Simulation summary

When Mg₃WO₆ (#148) is calculated with DFT (r2SCAN), the V/N is 11 Å³/atom. When Bi16Sc15ZrS48 (R3) is calculated with DFT (r2SCAN), the V/N is 24 Å³/atom. We ran r2SCAN+rVV10 on Li₂CdSnSe₄ (#121) and found that its V/N is 26 Å³/atom. As measured, Li2CdSnSe4 (Pna21) has a volume of 25.80 Å³/atom (293 K, diffraction). We ran DFT (r2SCAN) on Cs₃Sr₂Br₇ (#139) and found that its V/N is 44 Å³/atom.